According to r²SCAN+D3(BJ), W4Te7S (Pm) (+1.5% biaxial strain in the (001) plane) has a maximum distance from W to its first-shell neighbors of 2.955 Å and an εzz (z normal to the (001) plane) of -1.549 %.

At the r²SCAN level, NiPtTi2Si2 (R3m) (+2.4% uniaxial strain along [11-20], other dimensions held) shows a 50th-percentile optical transition energy of 2.908 eV, an energy relative to the unstrained structure of 7.429 meV atom⁻¹ and a tension-positive uniaxial stress of 6.626 GPa.

At the r²SCAN level, BiSn2Pd8 (C2/m) (-1.6% uniaxial strain along [100]) shows an average volume per atom of 17 Å³ per atom.

According to HSE, V2NbTaPbO11 (R3m) has a calculated smallest direct gap of 3.856 eV.

Measurements on ScFeGe (hexagonal Fe2P-type, P-62m) find an ordered moment of 0.53 μB (single crystal, for Fe, 4 K, single-crystal neutron diffraction). According to GGA-PBEsol, ScFeGe (I4/mmm) (spins alternating (001) planes) has an average DOS within approximately ±0.4 eV of the Fermi level of 0.631 states/eV per atom, a largest atomic spin magnetic moment of 0.517 μ_B and an energy difference E − E(FM start) of 3.14 meV per Fe atom.

According to CHGNet 0.3.0 (machine-learned potential), InNi2Pd (P4/mmm) (-1% biaxial strain in the (001) plane) has an average volume per atom of 14 Å³ per atom.

At the DFT-LDA level, RhV4Nb (F-43m) (-1.5% uniaxial strain along [001]) shows an average volume per atom of 13 Å³ per atom.

At the PET-OMAD-S+D3(BJ) (machine-learned potential) level, Al4HgAs4Se (R3m) shows an average volume per atom of 23 Å³ per atom.

According to r²SCAN, GaRe2C (P-6m2) has an average DOS within approximately ±0.2 eV of the Fermi level of 0.665 states/eV per atom, an average Fermi velocity of 4.373 10⁵ m/s and an energy relative to the P63/mmc phase of -166.1 meV atom⁻¹.

At the r²SCAN level, Pb3Ru4Mn (I4/mmm) (+1.6% biaxial strain in the (001) plane, other dimensions held) shows a mean distance to the closest neighbouring atom of 2.802 Å, a shortest Mn–neighbor distance in the first coordination shell of 2.817 Å and a maximum distance from Mn to its first-shell neighbors of 2.817 Å.

According to SevenNet-0 (machine-learned potential), Ru5Rh (C2/m) (-2.4% biaxial strain in the (001) plane) has an energy relative to the unstrained structure of 10.60 meV atom⁻¹ and an avg. in-plane stress (+ = tension) of -5.613 GPa.

According to PET-OMat-S (machine-learned potential), Er2SbSe (R-3m) has a lowest q = 0 optical phonon frequency ν_opt (minus sign if imaginary) of 85.38 cm⁻¹.

According to HSE, Tl3K3H4F2 (C2) (on the lattice of Cs3K3H4F2) has a calculated band gap of 1.2 eV.

According to HSE, LiGe2As3 (Imm2) (remark: doubtful) has a calculated smallest direct gap of 0.567 eV.

According to HSE, Lu3CuGeS7 (P63) has a lattice parameter a of 9.636 Å, a lattice constant c of 5.910 Å, a mass density of 6.188 g/cm3, a mean distance to the closest neighbouring atom of 2.334 Å, a shortest S–neighbor distance in the first coordination shell of 2.203 Å and a maximum distance from S to its first-shell neighbors of 2.227 Å.

At the GGA-PBEsol level, Ni12Pd3Mn (P4/mmm) shows a mass density of 9.853 g/cm3, a mean distance to the closest neighbouring atom of 2.505 Å, a lattice parameter a of 3.568 Å, a lattice constant c of 14.28 Å and an average distance from the Pd site to its 12 nearest neighbors of 2.534 Å.

According to HISS, Ni2Pt3Co2 (I4mm) has a calculated band gap of 0.0 eV.

Experiment gives unstrained Co2B (I4/mcm) a band gap of 0 eV (a metal, no gap). According to r²SCAN, Co2B (P63/mmc) (on the lattice of Pt2B) has a calculated band gap of 0.0 eV.

At the SevenNet-0 (machine-learned potential) level, Cu5Ir (Cmmm) shows an average volume per atom of 12 Å³ per atom.

At the SevenNet-l3i5 (machine-learned potential) level, Rb2CdPb (Cmcm) shows a K0 of 13 GPa.

According to DFT-LDA, Ba2SiO4 (P21/m) (-1.2% biaxial strain in the (100) plane) (remark: doubtful) has a harmonic average of the effective mass of holes over crystal directions of 4.548 m_e.

At the GGA-PBEsol level, NbTi5 (Amm2) (-1% uniaxial strain along [001]) shows an average volume per atom of 17 Å³ per atom.

According to HSE, Ti7Sn (I4/mmm) (on the lattice of V7Sn) has an average DOS within approximately ±0.2 eV of the Fermi level of 0.646 states/eV per atom, an arithmetic mean of the Voigt and Reuss shear moduli of 57.74 GPa, a Young's modulus (Voigt–Reuss–Hill average) of 159.8 GPa, a C11 of 258.8 GPa, a C12 of 184.1 GPa and a C13 of 231.1 GPa.

At the r²SCAN-L level, Hf3ZrFe4 (I4/mmm) (I4/mmm order with 50% unlike pairs) shows an average DOS within approximately ±0.4 eV of the Fermi level of 0.533 states/eV per atom.

Experiment gives C12H8AgN5O3 (C2) at ambient pressure a volume of 11.46 Å³/atom (293 K, diffraction). According to r²SCAN+D3(BJ), C12H8AgN5O3 (C2) (at 1.5 GPa) has an average volume per atom of 10 Å³ per atom.

According to r²SCAN+D3(BJ)-ATM, PtPd2Yb (P4/mmm) (-1.6% biaxial strain in the (001) plane) has a calculated band gap of 0.0 eV.

At the HSE level, Ag3POSe3 (Cm) shows an E_f of -0.5 eV atom⁻¹.

At the MS2 level, RuBiK2O6 (Fm-3m) shows a magnetization M of 0.1 μB/atom.

According to HSE, V2Ti2C3 (R-3m) has an E_f of -0.7 eV atom⁻¹.

At the TASK level, PtBaO3 (P6322) shows a harmonic average of the effective mass of holes over crystal directions of 2.081 m_e.

According to PBEsol+DMFT, GaTi3Mn2S8 (R-3m) (on the lattice of Mn2Cr3GaS8) has a highest long-lived on-site d-electron moment in the paramagnetic (PM) phase of 4.220 μ_B and a largest instantaneous d-shell magnetic moment of 4.296 μ_B.

At the SevenNet-l3i5 (machine-learned potential) level, Nb2TaMo (Fm-3m) (on the lattice of Nb2WMo) shows a speed of sound (longitudinal, polycrystalline) of 4.906 km s⁻¹, a polycrystalline transverse sound velocity of 1.625 km s⁻¹ and a Debye temperature (elastic) of 213.6 K.